First-principles data

Mn3GeSn2 (space group P6/mmm), spins alternating (0001) planes; PBEsol; cell volume per atom: 17.0 Å³/atom
Al4Hf2Y (space group I4/mmm, No. 139), +1.6% biaxial strain in the (001) plane; PBEsol; cell volume per atom: 20.1 Å³/atom
Ga3Ir3Fe3Ti2Hf (space group Imm2, No. 44); PBEsol; cell volume per atom: 13.5 Å³/atom
Gd6As2P3Te (space group C2/m, No. 12); r2SCAN; cell volume per atom: 25.3 Å³/atom
PrSCl (space group P4/nmm); MACE-MPA-0+D3(BJ) (machine-learned potential); cell volume per atom: 22.6 Å³/atom
ZrMo4 (space group I4/m, No. 87); r2SCAN; cell volume per atom: 16.7 Å³/atom
Ni5B2 (space group Cmmm, No. 65), no spin; r2SCAN; cell volume per atom: 9.0 Å³/atom
InZr4Sc (space group Cmmm, No. 65); rev-vdW-DF2; cell volume per atom: 22.8 Å³/atom
C10H8I2N2Pt (space group C2/c, No. 15), at 1.5 GPa; r2SCAN+D3(BJ); cell volume per atom: 11.7 Å³/atom [experiment: C10H8I2N2Pt (C2/c) at ambient pressure: volume 13.24 Å³/atom (295 K, diffraction)]
Sc2Te3 (space group Fddd, No. 70), +1% biaxial strain in the (100) plane; PBEsol; cell volume per atom: 29.0 Å³/atom [experiment: unstrained Sc2Te3 (Fddd): volume 29.41 Å³/atom (298 K, diffraction)]
Ta2LiNaO6 (space group R3, No. 146), R3 order with 46% unlike pairs; PBEsol; cell volume per atom: 12.0 Å³/atom
C8H8OS2 (space group P-1, No. 2), +1.5% biaxial strain in the (001) plane; MACE-MPA-0+D3(BJ) (machine-learned potential) (remark: doubtful: it relaxed to a cell whose proportions differ from the given one's by over 8%); cell volume per atom: 11.3 Å³/atom [experiment: unstrained C8H8OS2 (P-1): volume 10.56 Å³/atom (123 K, diffraction)]
SnHgAg2Te4 (space group Pmm2, No. 25); r2SCAN; cell volume per atom: 34.1 Å³/atom
Ru3Ti5 (space group P4/mmm, No. 123), +1.6% biaxial strain in the (100) plane; PET-OMat-S (machine-learned potential); cell volume per atom: 15.5 Å³/atom
AgCo2Sb4 (space group R-3m, No. 166); LDA; cell volume per atom: 19.2 Å³/atom
Pt4Co3Mo (space group I4/mmm, No. 139); LAK; cell volume per atom: 14.5 Å³/atom
Zr6HfSc (space group P-6m2, No. 187); PBEsol; cell volume per atom: 22.4 Å³/atom
Sn2Ir (space group Fm-3m, No. 225); vdW-DF-C09; cell volume per atom: 21.8 Å³/atom [experiment: volume 21.22 Å³/atom (diffraction)]
Zr2B3 (space group Cmcm), +1% uniaxial strain along [001]; HSE06; cell volume per atom: 11.5 Å³/atom
Sc2O3 (space group Pbca, No. 61); r2SCAN; cell volume per atom: 11.5 Å³/atom [experiment: Sc2O3 (Ia-3): volume 11.92 Å³/atom (diffraction)]
C18H8N4O2 (space group C2/m, No. 12), at 2 GPa; vdW-DF3-opt2; cell volume per atom: 8.6 Å³/atom [experiment: C18H8N4O2 (C2/m) at ambient pressure: volume 10.04 Å³/atom (296 K, diffraction)]
Li4Cl2IBr (space group I-4, No. 82); LDA; cell volume per atom: 23.0 Å³/atom
BaPbTa2O6 (space group P4/mmm), +2% biaxial strain in the (001) plane; r2SCAN; cell volume per atom: 13.9 Å³/atom
MoCrCN (space group P3m1, No. 156), -1% biaxial strain in the (0001) plane; PBEsol; cell volume per atom: 8.9 Å³/atom
AgCsGeF6 (space group P312, No. 149); PBEsol+D3(BJ); cell volume per atom: 19.1 Å³/atom
PtNi3Pd8 (space group P1, No. 1); r2SCAN; cell volume per atom: 14.2 Å³/atom
Co2NbSi (space group Fm-3m, No. 225); r2SCAN; cell volume per atom: 12.5 Å³/atom
Ca4Ni4Si3Ge (space group R3); HSE12s; cell volume per atom: 19.1 Å³/atom
TiSn2Se5S (space group Cm, No. 8); rev-vdW-DF2; cell volume per atom: 24.3 Å³/atom
Hf3KO2 (space group Immm, No. 71); HSE06; cell volume per atom: 17.8 Å³/atom
Cs2Lu2Bi2S (space group I4/mmm), +1.6% uniaxial strain along [100]; r2SCAN; cell volume per atom: 38.4 Å³/atom
Sn3CuRh (space group I4mm, No. 107); BEEF-vdW; cell volume per atom: 21.1 Å³/atom